DFT results

Within optB88-vdW, Li2TlBiBr6 (space group R-3) (remark: doubtful) is found to have an electron effective mass m* of 0.60 m_e. Mg4ZnS3Se2 (space group R3m) was studied in GGA-PBEsol, where its wavenumber of the lowest-lying optical phonon at the Brillouin zone centre (negative if imaginary) equals 34.19 cm-1, its ε∞ (isotropic average) equals 4.832, its long-wavelength index of refraction (isotropic average) equals 2.198 and its birefringence (ne − no) equals -0.052. K2SnCl6 (potassium tin chloride) (space group P-3m1) was studied in PET-MAD-S 1.6 (machine-learned potential), where its second-order elastic constant C11 equals 36.90 GPa, its second-order elastic constant C12 equals 11.22 GPa, its second-order elastic constant C13 equals 3.29 GPa, its second-order elastic constant C33 equals 14.11 GPa, its second-order elastic constant C44 equals -1.82 GPa and its max. Γ phonon freq. (computed cell) equals 305.6 cm-1. Cd3SnS4 (space group I-42m) was studied in HSE (remark: doubtful: it includes the strain energy of another functional's geometry), where its heat of formation equals -0.59 eV per atom. NbZnIn2 intermetallic (space group P4/mmm) was studied in HSE, where its mean atomic volume equals 18.8 Å³/atom. Within MS-B86bl, K2ThBr6 (potassium thorium bromide) (space group P-31m) (remark: doubtful) is found to have a mh* (harmonic average over directions) of 2.576 m_e. Within r²SCAN, Ga2Al3P5 (gallium aluminum phosphide) (space group Cm) (using the Ga2Al3As5 cell parameters) (remark: without LO-TO splitting) is found to have a highest-frequency Γ mode without LO–TO splitting of 394 cm-1. MoPtO4 (molybdenum platinum oxide) (space group I41md) (using the MnPtO4 cell parameters) was studied in GGA-PBEsol (remark: without LO-TO splitting), where its highest-frequency Γ mode without LO–TO splitting equals 844 cm-1. ZnCN2 (space group I-42d) was studied in optB88-vdW, where its heat of formation equals -0.14 eV per atom. Within LDA+SOC, Hf3TaC (hafnium tantalum carbide) (space group Pm-3m) is found to have a density of states within about 0.2 eV of the Fermi energy of 0.915 states/eV per atom. Within SevenNet-0 (machine-learned potential), NbRh3Al2 intermetallic (space group P4/mmm) (remark: without LO-TO splitting) is found to have a highest-frequency Γ mode without LO–TO splitting of 383 cm-1. ScCa2BiO6 (scandium calcium bismuth oxide) (space group R3) was studied in QSGW, where its computed energy gap equals 5.21 eV. Within PET-OMAD-S (machine-learned potential), RbBaAs (rubidium barium arsenide) (space group F-43m) is found to have a mean atomic volume of 40.6 Å³/atom. Nb5Mo3 (space group P4/mmm) was studied in PET-OMat-S (machine-learned potential), where its bulk modulus B equals 198 GPa. Within LDA, L12 NbRh3 is found to have a mean atomic volume of 14.0 Å³/atom. Experiment gives it a volume of 14.34 Å³/atom (diffraction). Pt5Au intermetallic (space group Cmmm) was studied in HSE, where its mean atomic volume equals 15.5 Å³/atom. Within r²SCAN+rVV10, h-BN (under uniaxial strain of -1.5% in the [1-100] direction) is found to have a mean atomic volume of 8.7 Å³/atom. Experimentally, unstrained BN (P63/mmc) has a volume of 9.04 Å³/atom (diffraction). SrPtNi intermetallic (space group Imma) was studied in HSE, where its heat of formation equals -0.48 eV per atom. Within r²SCAN, MgZnSSe (space group Pmm2) (remark: without LO-TO splitting) is found to have a highest-frequency Γ mode without LO–TO splitting of 345 cm-1. Within LAK, CaMo2O4 (calcium molybdenum oxide) (space group I41/amd) (under uniaxial strain of +1.2% in the [100] direction) is found to have a largest local magnetic moment (spin contribution) of 2.253 μB. MgZnGeS4 (space group I-4) (under uniaxial strain of +1.2% in the [110] direction) was studied in r²SCAN, where its energy relative to the unstrained structure equals 0.641 meV/atom and its uniaxial stress (+ tensile, − compressive) equals 0.785 GPa. Rb2LiIrBr6 (rubidium lithium iridium bromide) (space group P-3m1) (biaxially strained by -2.4% in the (11-20) plane) was studied in r²SCAN, where its static εr equals 7.5. Within SevenNet-l3i5 (machine-learned potential), SrCo2P2 (strontium cobalt phosphide) (space group P3221) (using the SrIr2P2 cell parameters) is found to have a wavenumber of the lowest-lying optical phonon at the Brillouin zone centre (negative if imaginary) of -58.77 cm-1. Cu2VS4 (copper vanadium sulfide) (space group P-42m) (biaxially strained by +2.4% in the (001) plane) was studied in HSE06+D3(BJ), where its wavenumber of the lowest-lying optical phonon at the Brillouin zone centre (negative if imaginary) equals 74.08 cm-1. Within r²SCAN, Ba2SrCa7Zn2 intermetallic (space group I4mm) is found to have a density of states within about 0.4 eV of the Fermi energy of 1.089 states/eV per atom. BaGe2O5 (space group P-1) was studied in HISS, where its computed energy gap equals 5.12 eV. Within revTPSS, Sr2NaLaIr intermetallic (space group P4/mmm) is found to have a mean atomic volume of 39.9 Å³/atom. Within N12, rutile VO2 (space group P42/mnm) is found to have a density of states within about 0.2 eV of the Fermi energy of 0.544 states/eV per atom, a spin polarisation near the Fermi level of 86.44 % and a largest local magnetic moment (spin contribution) of 1.013 μB. Within r²SCAN, Ni2Ga2Sn intermetallic (space group P-3m1) is found to have a density of states within about 0.2 eV of the Fermi energy of 0.236 states/eV per atom. Within GGA-PBEsol, NaAg3HfS4 (sodium silver hafnium sulfide) (space group P-43m) (+1.12% [001]/[110] shear strain) (remark: without LO-TO splitting) is found to have a highest-frequency Γ mode without LO–TO splitting of 371 cm-1. Within PBEsol+DMFT, Au4Ni3 (space group I4/mmm) is found to have a computed energy gap of 0.00 eV. Within HSE, Li2InBiCl6 (lithium indium bismuth chloride) (space group R-3) is found to have a computed direct band gap of 3.642 eV.